| compound | symmetry | case | method | remark | result | observed |
|---|---|---|---|---|---|---|
| Sc3AsS2 | P-3m1, no. 164 | - | DFT-PBEsol | - | min. optical phonon freq. at Γ (imag. as negative) 137.2 cm^-1 | - |
| GaZn2Rh4Hf | P4/mmm, no. 123 | - | r²SCAN+SOC | - | density of states N(E) averaged over approximately EF ± 0.4 eV 0.229 states/eV per atom | - |
| Y2Si3Ge3 | C2/m, no. 12 | - | DFT-r2SCAN | - | cell volume per atom 19.8 Å^3/atom | - |
| Al2O3 (aluminum(III) oxide) | P63/mmc, no. 194 | - | DFT-HSE06 | - | theoretical band gap Eg 6.25 eV | Al2O3 (hR10, R-3c): band gap 8.7 eV (ceramic, >99% purity) |
| CsB2TaO6 | Pmn21, no. 31 | rhenium on the tantalum site, 1-in-4 replacement | DFT-HSE06 | doubtful: the run may have ended in a false, metastable or unconverged electronic or spin state | theoretical largest eigenvalue gap in the neighborhood of the Fermi level 1.772 eV; theoretical highest occupied to lowest unoccupied eigenvalue gap 0.000 eV | - |
| SnPbSSe | R3m, no. 160 | - | DFT-PBEsol | - | cell volume per atom 26.0 Å^3/atom | - |
| In2AgSr | Cmcm, no. 63 | neutral silver vacancy defect, 32-atom simulation cell, with respect to the elemental phases | DFT-r2SCAN | - | defect formation enthalpy ΔHf 0.94 eV | - |
| Sn4Pt(001) surface | P4/nbm, no. 125 | 11.2 Å thick film | DFT-PBEsol | - | workfunction 4.35 eV | Sn4Pt (orthorhombic Sn4Pt, Ccce): work function 4.7 eV (film, (010) face, photoemission secondary electron cut-off) |
| SrCu2O4 | I41/a | Pt substituting for Cu, 1 in 8 | DFT-HSE06 | - | theoretical largest eigenvalue gap in the neighborhood of the Fermi level 1.674 eV; theoretical highest occupied to lowest unoccupied eigenvalue gap 1.674 eV; net μ_spin per cell 1 μ_B; max. atomic spin moment ms 0.466 μ_B | - |
| ZnSiO3 (zinc metasilicate) | R3m, no. 160 | (11-20)-oriented surface, 7.8 Å thick film | DFT-PBEsol | - | E_surf 0.04 J m-2 | - |
| GeBi4STe6 | P-3m1, no. 164 | tin on the bismuth site (next to 6 Te), 1-in-12 replacement | PET-OMAD-S (machine-learned potential) | doubtful: it includes the strain energy of another functional's geometry | substitutional energy -0.05 eV | - |
| LaIrGe | P213 | (001) surface, 6.5 Å film | vdW-DF2 | - | density of states N(E) averaged over approximately EF ± 0.2 eV 0.722 states/eV per atom | - |